DFT results

Experimentally, SiC (F-43m) has a zone-centre TO phonon of 794 cm⁻¹ (zincblende, 298 K). SCAN predicts that 3C-SiC in F-43m has a frequency of the q = 0 transverse optical mode of 798 1/cm.
rVV10 gives Gd4GaSbS9 in Aea2 a formation energy from the elements of -1.64 eV atom⁻¹.
vdW-DF2 gives Ca4GdO(BO3)3 in Cm a formation energy from the elements of -3.32 eV atom⁻¹.
BLYP predicts that YbP in Fm-3m has a formation energy from the elements of -1.20 eV atom⁻¹.
Experiment gives SrCl2 (Fm-3m) a = 6.98 Å (C1 (fluorite or antifluorite type)). BLYP predicts that fluorite-type strontium dichloride in Fm$\bar{3}$m has a unit cell dimension a of 7.148 Å.
When BaAg2SnS4 (I222) is measured, the volume is 24.78 Å³/atom (diffraction). BEEF-vdW predicts that BaAg2SnS4 in I222 has a cell volume per atom of 26.8 Å³/atom.
PBE0 gives barium titanium germanate in Cmm2 a calculated band gap of 6.36 eV.
r2SCAN+rVV10 gives alpha-K$_2$Hg$_3$Sn$_2$S$_8$ a formation energy from the elements of -0.66 eV atom⁻¹.
Experimentally, LaPd3 (Pm-3m) has a = 4.226 Å (295 K). r2SCAN+D4 predicts that L12 LaPd$_3$ in Pm$\bar{3}$m has a unit cell dimension a of 4.188 Å.
As measured, Ca2MgSi2O7 (P-421m) has a volume of 12.93 Å³/atom (diffraction). HSEsol gives åkermanite (dicalcium magnesium disilicate) a cell volume per atom of 12.5 Å³/atom.
Experimentally, SnTe (Fm-3m) has a band gap of 0.18 eV. r2SCAN0 predicts that rock-salt stannous telluride in Fm$\bar{3}$m has a calculated band gap of 0.80 eV.
In experiments on CuH (P63mc), the volume is 8.36 Å³/atom (diffraction). BEEF-vdW predicts that cuprous hydride in P6$_3$mc has a cell volume per atom of 8.4 Å³/atom.
As measured, EuTiO3 (Pm-3m) has a Young's modulus of 280 GPa (from the resonant ultrasound elastic moduli of Li et al.), a C11 of 307.2 GPa (cubic perovskite, single crystal, 288 K, resonant ultrasound spectroscopy) and a C12 of 107.1 GPa (at 288 K, by resonant ultrasound spectroscopy, on a single crystal). PBE+D3 predicts that europium(II) titanate in Pm$\bar{3}$m has a polycrystalline shear modulus G of 105 GPa, an orientation-averaged Young's modulus of 265 GPa, a polycrystalline Poisson's ratio ν of 0.261, a stiffness matrix element C11 of 349 GPa, a stiffness matrix element C12 of 103 GPa and a stiffness matrix element C13 of 103 GPa.
As measured, RbAuCl4 (C2/c) has an optical gap of 2.37 eV (layered ABX4 type, monoclinic, powder absorption spectroscopy). HSE06, corrected for spin-orbit coupling gives rubidium tetrachloroaurate(III) in C2/c a calculated band gap of 3.35 eV.
B3LYP predicts that GdPdBi in F-43m has a cell volume per atom of 26.5 Å³/atom.
an optimally tuned hybrid with spin-orbit coupling predicts that Ba2B10O17 in P-1 (on the r2SCAN structure) has a calculated direct band gap of 9.63 eV.